Calculated properties

[PBEsol] Zr3Si3N8 in #6: atomic volume = 13.5 Å³/atom
[r2SCAN] RbLuO2 in R-3m: atomic volume = 16.4 Å³/atom; vs observed: volume = 15.98 Å³/atom (diffraction)
[PBE+D3(BJ)] NbW2MoSe8 in Pmm2, +0.75% biaxial strain in the (010) plane: atomic volume = 20.3 Å³/atom
[MEAM (force field)] MnFeCoNi5 intermetallic in #25, +1% (001) biaxial strain: atomic volume = 11.4 Å³/atom
[PBEsol] PbCdH4 (lead cadmium hydride) in #123: atomic volume = 12.3 Å³/atom
[r2SCAN] ZrVSi4 (zirconium vanadium silicide) in #3: atomic volume = 14.6 Å³/atom
[PET-OMat-S (machine-learned potential)] CsRbSnI6 in F-43m, +1.5% biaxial strain in the (111) plane: atomic volume = 48.7 Å³/atom
[PBEsol] ZrTaC2 in P4/mmm: atomic volume = 11.7 Å³/atom
[MACE-MPA-0 (machine-learned potential)] HfSnSiO6 in #3, +2% (001) biaxial strain: atomic volume = 20.6 Å³/atom
[optB86b-vdW] hexagonal Na3Bi in P63/mmc: atomic volume = 30.6 Å³/atom
[MACE-MPA-0+D3(BJ) (machine-learned potential)] YSc2InN4 (yttrium scandium indium nitride) in #119, +2% (001) biaxial strain: atomic volume = 12.7 Å³/atom
[PBEsol] Hg3SSeTe in Imm2: atomic volume = 29.6 Å³/atom
[r2SCAN+rVV10] Hf2S3Se in #156: atomic volume = 23.1 Å³/atom
[SevenNet-l3i5 (machine-learned potential)] chalcopyrite magnesium silicon diphosphide: atomic volume = 21.2 Å³/atom; vs observed: volume = 20.65 Å³/atom (diffraction)
[PBE] rock-salt RbCl in Fm-3m: atomic volume = 37.2 Å³/atom; vs observed: volume = 35.63 Å³/atom (diffraction)
[PET-OMat-S (machine-learned potential)] Cd6S3Se2Te in #8, uniaxially strained by +0.5% along [100]: atomic volume = 29.0 Å³/atom
[PBEsol] NaLaHf2O6 (sodium lanthanum hafnium oxide) in #123, external pressure of 6 GPa: atomic volume = 13.1 Å³/atom
[PET-OMat-S (machine-learned potential)] CaCsI2Br in #47, +1% (001) biaxial strain: atomic volume = 44.8 Å³/atom
[r2SCAN+rVV10] Pb4SSe3 in Pmm2, started as Pm: atomic volume = 28.4 Å³/atom
[PBEsol] Si5Ge4Sn in #160, external pressure of 1 GPa: atomic volume = 22.0 Å³/atom
[WC] HfTeF2 in P4/mmm: atomic volume = 23.4 Å³/atom
[PBE] GeFe2O4 in #227: atomic volume = 10.8 Å³/atom; vs observed: volume = 10.63 Å³/atom (diffraction)
[PET-OMat-S (machine-learned potential)] HfNb3S8 (hafnium niobium sulfide) in #121: atomic volume = 19.5 Å³/atom
[LDA] LaAuAl3 intermetallic in #107, external pressure of 1.5 GPa: atomic volume = 19.6 Å³/atom
[PET-OMAD-S (machine-learned potential)] Hf3Zr2N5 (hafnium zirconium nitride) in #71: atomic volume = 11.5 Å³/atom
[MACE-MPA-0 (machine-learned potential)] Cu2CoPtAl4 intermetallic in #65 (remark: doubtful: it relaxed to a cell whose proportions differ from the given one's by over 8%): atomic volume = 13.1 Å³/atom
[rVV10] In2TeSe in R3m: atomic volume = 33.7 Å³/atom
[PBE] rhodium monosilicide (RhSi) in #14, -0.75% (001) biaxial strain: atomic volume = 13.4 Å³/atom; vs observed: unstrained RhSi (P21/c): volume = 13.04 Å³/atom (diffraction)
[LDA] cobalt thiophosphate (CoPS3) in #12: atomic volume = 16.3 Å³/atom
[MACE-MPA-0 (machine-learned potential)] AlGaIn2S5O in #8: atomic volume = 19.6 Å³/atom
[EAM (force field)] ZrCu in R-3m: atomic volume = 16.8 Å³/atom
[PBE+D3(BJ)] KNaO (potassium sodium oxide) in #216, external pressure of 10 GPa: atomic volume = 15.1 Å³/atom